In the lab, PtPdMn2 (L1_0 (CuAu-I type), Pt/Pd disordered, P4/mmm) shows an ordered moment of 4.093 μB (for Mn, 296 K, neutron powder diffraction). When PtPdMn2 in C2/m is calculated with WC (remark: not the ground state), the near-Fermi-level density of states (DOS, window half-width ≈ 0.2 eV) is 0.931 states/eV per atom, the Fermi velocity averaged over the Fermi surface is 3.463 10⁵ m/s, the spin polarization ratio near the Fermi energy is -5.89 % and the largest single-site spin moment (m_max) is 3.638 μB.